First-principles data

compound  space group  system  method  remark  result  experiment
orthorhombic MnGeO4  Cmmm, no. 65  temperature: 300, grain: 20  Boltzmann equation in r2SCAN  without scattering by spins  direction-averaged lattice contribution to the thermal conductivity at 300 K from Boltzmann transport theory at the r2SCAN level 45.38 W/m·K; lowest directional κL at 300 K (r2SCAN, phonon BTE) 31.13 W/m·K; r2SCAN Boltzmann-transport lattice thermal conductivity anisotropy (highest/lowest direction) at 300 K 2.11; r²SCAN κl,avg at T = 300 K and grain size d = 20 nm 13.1 W/m·K  -
rhombohedral Ag6Zn3Si5Te12  R3, no. 146  -  r²SCAN  -  calculated energy gap 0.70 eV  -
CuPt-ordered GaAlAs2  R3m  -  HSE  -  calculated energy gap 1.69 eV  -
orthorhombic AgNbO3  Pmc2_1, no. 26  -  r²SCAN  -  volume per atom 12.3 Å³/atom  AgNbO3 (Pbcm): volume 12.15 Å³/atom (292 K, diffraction)
tetragonal SrO2  I4/mmm, no. 139  -  r²SCAN  -  calculated energy gap 3.48 eV  -
tetragonal CuTeCl5  P4/n, no. 85  temperature: 300, bands: hse06, carriers: electrons, doping: 19  AMSET without the carriers' screening of phonons (r2SCAN's bands fitted to HSE06's, with spin-orbit coupling)  -  electron mobility at 300 K (AMSET) 25 cm² V⁻¹ s⁻¹; AMSET electron mobility along the second-best axis at 300 K 6 cm² V⁻¹ s⁻¹; Fröhlich scattering fraction for electrons in the impurity-free crystal at 300 K 98 %; inverse electron lifetime due to polar phonons in the impurity-free crystal at 300 K 136.2 per ps; μn from AMSET at 300 K and 10¹⁹ electrons/cm³ 19 cm² V⁻¹ s⁻¹; electrical conductivity at an electron concentration of 10¹⁹ cm⁻³ and 300 K (AMSET) 30 S/cm  -
L21 Mn2TiSi  -  -  PBEsol, quasi-harmonic to first order  -  mean linear thermal expansivity at 300 K calculated with the PBEsol functional 7.7 ppm/°C; average linear thermal expansion coefficient from 300 to 1000 K calculated with PBEsol 8.5 ppm/°C; average Grüneisen parameter at 300 K (PBEsol) 1.62; PBEsol thermal pressure coefficient at 300 K 5.12 MPa/K  -
tetragonal Sc17Ti18N36  I-4m2, no. 119  wavelength: 633, thickness: 10  PBEsol, for the best-conducting or the mean polarisation  -  energy ħω_pl of the lowest plasma resonance (highest-conductivity or mean polarisation) 1.66 eV  -
orthorhombic Ba16CuZn3Ga4N16  Pmmm, no. 47  -  optB86b-vdW  -  total magnetic moment per atom 0.00 μB/atom  -
rhombohedral BiTiWO6  R3, no. 146  -  r²SCAN  -  transparency bandwidth above the lowest plasmon energy 1.85 eV; hyperbolic bandwidth 0.00 eV; chroma C* 16; lightness in CIE L*a*b* colour space 40; a* -5; CIELAB yellow-blue coordinate b* -15  -
monoclinic MgPdO3 (001)  C2/m, no. 12  -  r2SCAN+rVV10  -  valence band maximum below the vacuum level 4.66 eV  -
Zn3Be11S13  P1  temperature: 300  Boltzmann equation in r2SCAN  -  direction-averaged lattice contribution to the thermal conductivity at 300 K from Boltzmann transport theory at the r2SCAN level 17.57 W/m·K; mean phonon Γ/ω (r2SCAN, 300 K) 0.7 %; fraction of the phonon thermal conductivity carried by interband tunneling at 300 K (r2SCAN BTE) 2.78 %  -
PtTl  P6/mmm  (10-12) surface  r²SCAN  -  electron work function 4.22 eV  -
ScNiIn  P-62m  -  DFT-LDA  -  volume per atom 16.6 Å³/atom  -
tetragonal Sc4Pd3AuHg4  P4mm, no. 99  -  r²SCAN  -  total magnetic moment per atom 0.00 μB/atom  -
stannite CuZn2GaSe4  -  -  HISS  -  calculated Eg (HISS) 2.27 eV; calculated HISS minimum direct gap minus fundamental gap 0.00 eV  -